Calculated properties

According to DFT-r2SCAN, tetragonal intermetallic TaWRh$_6$ in P4/mmm (remark: doubtful: it includes the strain energy of another functional's geometry) has an E$_{form}$ of -0.42 eV/atom. According to PBE0@PBE, rhombohedral AgLiTaNbO$_6$ in R3 (ε = +2% along [0001], all other strain components zero) has a calculated bandgap of 5.02 eV. At the DFT-PBE level, Ge2SbAuO5 in P3m1 shows a density of electronic states g(E) within roughly 0.2 eV on either side of the Fermi level of 0.343 states/eV per atom. According to DFT-PBEsol, orthorhombic chromium indium fluoride (CrInF$_5$) in Immm has a net magnetization of 0.57 Bohr magnetons per atom. At the PET-OMat-S (machine-learned potential) level, orthorhombic ZnCdSeTe in Pmm2 shows a volume of 29.7 Å³ per atom. According to DFT-PBEsol, trigonal cadmium zinc oxide (CdZnO$_2$) in P3m1 (ε$_{biax}$ = -0.5% in the (0001) plane) has a volume of 13.9 Å³ per atom. At the DFT-PBE level, trigonal cesium hexafluoroplatinate(IV) (Cs$_2$PtF$_6$) in P-3m1 shows an E$_{form}$ of -2.18 eV/atom. At the DFT-PBEsol level, cubic magnesium plumbide (Mg$_2$Pb) in Fm-3m shows a volume of 26.5 Å³ per atom. Measurements on Mg2Pb (Fm-3m) find a volume of 26.38 Å³/atom (293 K, diffraction). At the DFT-r2SCAN level, monoclinic scandium gallium aluminum nitride (Sc$_2$Ga$_2$AlN$_5$) in C2/m shows a volume of 10.1 Å³ per atom. At the DFT-PBE level, FePb2TaO6 in Fm-3m (-1% uniaxial strain along [001]) (remark: not the ground state) shows a net magnetization of 0.48 Bohr magnetons per atom. According to DFT-PBE, rhombohedral lanthanum hafnium titanium oxide (La$_4$HfTi$_3$O$_{14}$) in R-3m has a calculated direct band gap of 2.936 eV. At the DFT-PBEsol level, tetragonal ScGaN$_2$O$_8$ in P-4 shows an E$_{form}$ of -1.02 eV/atom.